Simulation summary

We ran GGA-PBEsol on AlCoSn (space group Pnma) and found that its volume is 16.2 Å³/atom. We ran GGA-PBEsol on O9Pb3SnTi2 (space group Cm) and found that its volume is 12.8 Å³/atom. When Ne (space group Im-3m) (at 2 GPa) is calculated with HSE06+D3 (remark: doubtful: two programs disagree under rVV10), the volume is 15.1 Å³/atom. We ran r2SCAN+SOC on Pt2In (space group P63/mmc) (at 15 GPa) and found that its volume is 15.8 Å³/atom. When F2H18N2PdSn6 (space group C2/m) (at a pressure of 6 GPa) is calculated with rVV10, the volume is 11.1 Å³/atom. We ran CAM-B3LYP+SOC on CdHg3Se8Zn4 (space group P3m1) and found that its volume is 26.2 Å³/atom. When C2H6Cl5TaS (space group Cmc21) is calculated with r2SCAN+rVV10, the volume is 16.8 Å³/atom. We ran GGA-PBEsol on SSeSnZn (space group R3m) and found that its volume is 27.0 Å³/atom. When Ga3Se3S (space group R-3m) is calculated with r²SCAN, the volume is 21.7 Å³/atom. When ordered W0.6Mo0.4Ru (space group P4/mmm) is calculated with r2SCAN+D3(BJ), the volume is 14.5 Å³/atom. When Ag3Sn (space group P63/mmc) (-0.8% biaxial strain in the (10-10) plane) is calculated with r²SCAN, the volume is 18.8 Å³/atom. In experiments on unstrained Ag3Sn (Pmmn), the volume is 18.49 Å³/atom (diffraction). We ran r2SCAN+SOC on MoPt3 (space group Pmmn) and found that its volume is 15.2 Å³/atom. When CuSiY (space group P4/nmm) (at a pressure of 6 GPa) is calculated with optB88-vdW, the volume is 17.5 Å³/atom. Experimentally, CuSiY (P63/mmc) at ambient pressure has a volume of 18.49 Å³/atom (diffraction). We ran SCAN on LuTe (space group P-6m2) and found that its volume is 27.0 Å³/atom. Experimentally, LuTe (Fm-3m) has a volume of 26.48 Å³/atom (diffraction). When CTa2Zr (space group Cmmm) is calculated with SG4, the volume is 15.9 Å³/atom. When Cu2Fe3Ir3 (space group Cmmm) is calculated with HSE (remark: doubtful), the volume is 13.2 Å³/atom. When CSc3Zn (space group Cmcm) is calculated with r²SCAN, the volume is 18.0 Å³/atom. We ran GGA-PBEsol on CuGa2LaPt4 (space group C2/m) (+0.75% (001) biaxial strain) (remark: doubtful: it relaxed to a cell whose proportions differ from the given one's by over 8%) and found that its volume is 17.2 Å³/atom. When SbSnPS6 (space group R3) is calculated with MACE-MPA-0 (machine-learned potential), the volume is 22.2 Å³/atom. When NbReS8Zr2 (space group Imm2) (+1.5% axial strain in the [001] direction) is calculated with rVV10, the volume is 20.9 Å³/atom. When CoGeIrSc (space group F-43m) (at a pressure of 20 GPa) is calculated with r²SCAN, the volume is 13.2 Å³/atom. We ran PET-MAD-S 1.6 (machine-learned potential) on La5P4Se (space group R-3m) and found that its volume is 27.7 Å³/atom. When NiPtBi3 (space group P21/m) (-1.5% uniaxial strain along [001]) is calculated with PET-OMAD-S (machine-learned potential), the volume is 22.9 Å³/atom. When Ge4HfNi4Zr2 (space group Immm) (+1% axial strain in the [100] direction) is calculated with PET-OMat-S (machine-learned potential), the volume is 15.2 Å³/atom. We ran rev-vdW-DF2 on AuBr6Se2 (space group P-1) (at a pressure of 4 GPa) and found that its volume is 25.8 Å³/atom. When In2B3AsSb4 (space group R3m) is calculated with r²SCAN, the volume is 23.1 Å³/atom. We ran rev-vdW-DF2 on AlGaInSe3 (space group Cm) and found that its volume is 26.5 Å³/atom. When AlPd2Pt2 (space group I4/mmm) is calculated with GGA-PBEsol, the volume is 14.4 Å³/atom. When BaBi2O4 (space group Fd-3m) is calculated with GGA-PBEsol, the volume is 19.3 Å³/atom. We ran r²SCAN on Co3Fe (space group P-6m2) and found that its volume is 11.0 Å³/atom. When CdPb3S3Se3Zn2 (space group Cm) is calculated with MACE-MPA-0 (machine-learned potential), the volume is 29.2 Å³/atom. When Co4GaN2Zn (space group P-6m2) is calculated with PET-OMat-S (machine-learned potential), the volume is 10.4 Å³/atom.